Computed values

compound, space group, case, theory, V/N [Å3/atom], experimental value
Al3VO6, Pc, -, DFT (PBE), 9, -
Fe3Ge2As, P6/mmm, -, r2SCAN meta-GGA, 15, -
tetragonal Ni5Be3Bi2, P4/nmm, -, r²SCAN+rVV10, 14, -
Cs2Na2PdSn4, C2/c, -, DFT (PBE), 39, -
orthorhombic Cs2EuMg2Te4, Ibam, -, DFT (PBE), 44, -
orthorhombic CoCuAl6, Pmc21, -, r2SCAN meta-GGA, 15, -
Sc3Mg, P63/mmc, -, DFT (PBE), 24, -
monoclinic RbScInSe3, C2/m, -, HSE06 hybrid DFT, 35, -
monoclinic KAgO2, C2/m, -, r²SCAN+rVV10, 16, -
orthorhombic Sr3In2As4, Pnnm, -, r2SCAN meta-GGA, 29, -
monoclinic RbTaO3, C2/m, -, DFT (PBE), 17, volume = 16.53 Å³/atom (diffraction)
monoclinic Sr2ZrCl8, P21/c, -, r²SCAN+rVV10, 27, -
rhombohedral Li2FeO4, R-3, -, r²SCAN+U, 12, -
rhombohedral Pa2AsSe, R-3m, -, r2SCAN meta-GGA, 24, -
hexagonal NaSrNi2O6, P-6m2, -, r2SCAN meta-GGA, 12, -
hexagonal LuCl3, P63/m, spin-unpolarized, r²SCAN+rVV10, 24, -
orthorhombic AgTaO3, -, -, r2SCAN meta-GGA, 12, AgTaO3 (R3c): volume = 12.10 Å³/atom (diffraction)
monoclinic K2TeI6, P21/c, -, r²SCAN+rVV10, 41, -
ThC2Cl2, Pmmn, -, r²SCAN+rVV10, 21, -
orthorhombic AgTaS3, Cmcm, -, BEEF-vdW, 19, volume = 18.39 Å³/atom (diffraction)
barium monoferrite (BaFe2S4), I4/m, -, r²SCAN+rVV10, 22, -
tetragonal BaRh2AsP, P4/nmm, -, r2SCAN meta-GGA, 21, -
BaCoO3, P212121, -, r2SCAN meta-GGA, 17, BaCoO3 (P-6m2): volume = 13.11 Å³/atom (diffraction)
trigonal Ni5MnO6, P-3m1, -, r²SCAN+U, 9, -